crystal; space group; system; theory; remark; result; observed
CsNaOsO4; I-4; -; BLYP; -; formation energy from the elements -1.6 eV per atom; -
RuCo2IrRh2Al6; Pmm2; Pmm2 configuration, 17% heteroatomic pairs; DFT (PBEsol); -; net magnetization 0.0 μB per atom; -
C10H4N4S4; P21/c; at a pressure of 4 GPa; r2SCAN+D3(BJ); -; electron effective mass m* 2.29 m_0; -
ZnGeAs2; R3m; -; rSCAN; -; electronic DOS in a window of about ±0.2 eV centered on the Fermi energy 0.129 states/eV per atom; -
Nb5Ag; Cmmm; ε_[001] = +1.6%, uniaxial; DFT (LDA); -; electronic DOS in a window of about ±0.2 eV centered on the Fermi energy 0.968 states/eV per atom; -
PuPt; R-3m; -; hybrid DFT (HSE06); not the ground state; net magnetization 2.6 μB per atom; PuPt (Cmcm): saturation moment per atom = 0.11 μB (magnetisation)
Sn3HgS4; P-43m; -; DFT (r2SCAN); -; volume 32 Å³/atom; -
ZrNi5Ag2; I4/mmm; -; DFT (r2SCAN); -; "reflectance (589 nm) 62.17 %; real refractive index (589 nm) 2.731; imaginary part of the refractive index at 589 nm 3.867; real refractive index (193 nm) 1.118; imaginary part of the refractive index at 193 nm 1.858"; -
VHf2TaSi4; Pmmm; -; PET-OMAD-S (machine-learned potential); -; volume 16 Å³/atom; -
SiIBr2; C2/m; -; r2SCAN+D3(BJ); -; volume 37 Å³/atom; -
Ta2IrNi8; C2/m; under biaxial strain of +1.5% in the (001) plane, other dimensions fixed; PET-OMat-S (machine-learned potential); -; "energy difference ΔE with respect to the unstrained lattice 8.443 meV per atom; avg. in-plane stress (+ = tension) 7.044 GPa"; -
LaGaO3; Imma; -; DFT (r2SCAN); -; volume 12 Å³/atom; LaGaO3 (Pnma): volume = 11.74 Å³/atom (diffraction)
CrIr3; P63/mmc; +2.25% uniaxial strain along [0001], other dimensions held; DFT (LDA); -; "electronic DOS in a window of about ±0.2 eV centered on the Fermi energy 0.875 states/eV per atom; maximum spin magnetic moment on a single atom 0.000 Bohr magnetons"; -
FeRuGa; P1; -; hybrid DFT (HSE06); doubtful: it includes the strain energy of another functional's geometry; configurational energy (Amm2 ordering taken as zero) 55.47 meV per atom; -
SrLi2Y3S6; C2/m; -; DFT (r2SCAN); -; formation energy from the elements -2.2 eV per atom; -
Mn5Fe; Amm2; -; MACE-MPA-0 (machine-learned potential); -; frequency of the lowest Γ-point optical mode (negative values denote imaginary frequencies) 106.5 cm⁻¹; -
L21 MnCo2Sn; -; +1% biaxial strain parallel to (111); HSEsol; -; net magnetization 1.5 μB per atom; unstrained MnCo2Sn (Fm-3m): saturation moment per atom = 1.27 μB (saturation magnetisation)
Pd2Ni13; P-1; -; DFT (r2SCAN); -; "electronic DOS in a window of about ±0.4 eV centered on the Fermi energy 1.179 states/eV per atom; spin polarization near E_F -76.43 %; maximum spin magnetic moment on a single atom 0.840 Bohr magnetons"; -
Y2FeC; Immm; AFM, alternating (110) planes; DFT (LDA); doubtful: it includes the strain energy of another functional's geometry; E − E_FM (reference started ferromagnetic) 24.29 meV per Fe atom; -
Rb2Sn2PBi; P3m1; -; SevenNet-l3i5 (machine-learned potential); without LO-TO splitting; maximum zone-center phonon frequency (no LO-TO splitting) 248 cm⁻¹; -
SnPbCd2Br4I4; P-1; +2.25% biaxial strain parallel to (100); r2SCAN+rVV10; -; "reciprocal of the direction-averaged inverse hole effective mass 1.229 m_0; energy difference ΔE with respect to the unstrained lattice 3.291 meV per atom; avg. in-plane stress (+ = tension) 0.627 GPa"; -
Ta3Ni4; I4/mmm; +2% uniaxial strain along [100]; DFT (LDA); -; electronic DOS in a window of about ±0.2 eV centered on the Fermi energy 0.533 states/eV per atom; -
CrTi2MoN4; R3m; -; DFT (r2SCAN); doubtful: it includes the strain energy of another functional's geometry; formation energy from the elements -1.2 eV per atom; -
LuAgTeSe; P2/m; -; SCAN+rVV10; doubtful; electron effective mass m* 0.31 m_0; -